VCr3Pd12 in P4/mmm was studied in r²SCAN, where its elastic shear modulus equals 63.2 GPa, its Young's modulus equals 169 GPa, its Poisson's ratio (μ) equals 0.34, its density equals 10.5 g/cm^3, its B equals 171 GPa and its A_U equals 1.4. tetragonal SnHfAg2 in P4/mmm, #123 was studied in r²SCAN, where its elastic shear modulus equals 38.0 GPa, its Young's modulus equals 102 GPa, its Poisson's ratio (μ) equals 0.34, its density equals 10.8 g/cm^3, its B equals 104 GPa and its A_U equals 2.2. Within r²SCAN, yavapaiite-type BaGe(PO4)2 in C2/m is found to have an elastic shear modulus of 54.1 GPa, a Young's modulus of 133 GPa, a Poisson's ratio (μ) of 0.23, a density of 4.24 g/cm^3, a B of 70.4 GPa and an A_U of 0.86. monoclinic lithium indium double tungstate in C2/c, #15 was studied in r²SCAN, where its elastic shear modulus equals 51.9 GPa, its Young's modulus equals 133 GPa, its Poisson's ratio (μ) equals 0.28, its density equals 7.41 g/cm^3, its B equals 98.5 GPa and its A_U equals 0.70. Measurements on it find a density of 7.31 g/cm³ (single crystal). LaAgAl in Imm2 was studied in r²SCAN, where its elastic shear modulus equals 27.1 GPa, its Young's modulus equals 71.0 GPa, its Poisson's ratio (μ) equals 0.31, its density equals 6.26 g/cm^3, its B equals 62.2 GPa and its A_U equals 0.52. Within r²SCAN, trigonal Zn4MgSe5 in P3m1, #156 is found to have an elastic shear modulus of 25.7 GPa, a Young's modulus of 67.7 GPa, a Poisson's ratio (μ) of 0.32, a density of 4.82 g/cm^3, a B of 61.1 GPa and an A_U of 0.27. orthorhombic RhV12Si3 in Pmmm, #47 was studied in r²SCAN, where its elastic shear modulus equals 103 GPa, its Young's modulus equals 265 GPa, its Poisson's ratio (μ) equals 0.29, its density equals 6.42 g/cm^3, its B equals 214 GPa and its A_U equals 0.03. Y4SeS5 in Immm was studied in r2SCAN+rVV10, where its elastic shear modulus equals 38.2 GPa, its Young's modulus equals 98.2 GPa, its Poisson's ratio (μ) equals 0.29, its density equals 4.03 g/cm^3, its B equals 77.0 GPa and its A_U equals 0.48. trigonal VTiCAs in P-3m1, #164 was studied in r²SCAN, where its elastic shear modulus equals 134 GPa, its Young's modulus equals 327 GPa, its Poisson's ratio (μ) equals 0.23, its density equals 6.19 g/cm^3, its B equals 199 GPa and its A_U equals 0.28. Within r²SCAN, monoclinic Sn5Cu6 in C2/c, #15 is found to have an elastic shear modulus of 42.4 GPa, a Young's modulus of 111 GPa, a Poisson's ratio (μ) of 0.30, a density of 8.33 g/cm^3, a B of 93.6 GPa and an A_U of 0.10. In the lab, it shows a shear modulus of 35.9 GPa (ultrasonic pulse-echo), a Young's modulus of 112.3 GPa (η, monoclinic), a Poisson's ratio of 0.31 (ultrasonic pulse-echo) and a bulk modulus of 84.4 GPa (ultrasonic pulse-echo). In the lab, Sn5Cu6 (η, P63/mmc) shows a density of 8.28 g/cm³ (298 K). monoclinic monostrontium ruthenate in C2/m, #12 was studied in r²SCAN, where its elastic shear modulus equals 69.5 GPa, its Young's modulus equals 177 GPa, its Poisson's ratio (μ) equals 0.28, its density equals 6.13 g/cm^3, its B equals 131 GPa and its A_U equals 0.58. In the lab, SrRuO3 (Pnma) shows a shear modulus of 60.1 GPa (sound velocities), a Young's modulus of 161 GPa (sound velocities), a Poisson's ratio of 0.343 (polycrystal, 97% dense, ultrasonic pulse-echo) and a bulk modulus of 171.5 GPa (polycrystal, speeds of sound). In the lab, SrRuO3 (orthorhombic perovskite, Pnma) shows a density of 6518 kg/m³. monoclinic In2Zn4Sc3 in C2/m, #12 was studied in r²SCAN, where its elastic shear modulus equals 50.4 GPa, its Young's modulus equals 125 GPa, its Poisson's ratio (μ) equals 0.24, its density equals 6.02 g/cm^3, its B equals 78.0 GPa and its A_U equals 0.17. Within r²SCAN, Cu2Zn3(AsO4)4 in P1 is found to have an elastic shear modulus of 27.9 GPa, a Young's modulus of 70.6 GPa, a Poisson's ratio (μ) of 0.26, a density of 4.71 g/cm^3, a B of 43.8 GPa and an A_U of 1.7. Within r²SCAN, monoclinic InMg2Si in P21/m, #11 is found to have an elastic shear modulus of 23.9 GPa, a Young's modulus of 62.3 GPa, a Poisson's ratio (μ) of 0.30, a density of 3.78 g/cm^3, a B of 51.1 GPa and an A_U of 0.76. Within r²SCAN, tetragonal In2Cu2PdCoZr2 in P-4m2, #115 is found to have an elastic shear modulus of 55.9 GPa, a Young's modulus of 147 GPa, a Poisson's ratio (μ) of 0.32, a density of 8.80 g/cm^3, a B of 135 GPa and an A_U of 1.1. tetragonal AlCu3 in I4/mmm, #139 was studied in r²SCAN, where its elastic shear modulus equals 40.9 GPa, its Young's modulus equals 113 GPa, its Poisson's ratio (μ) equals 0.38, its density equals 7.50 g/cm^3, its B equals 152 GPa and its A_U equals 12. When AlCu3 (bcc, Im-3m) is measured, the Young's modulus is 81.4 GPa (polycrystal, 873 K).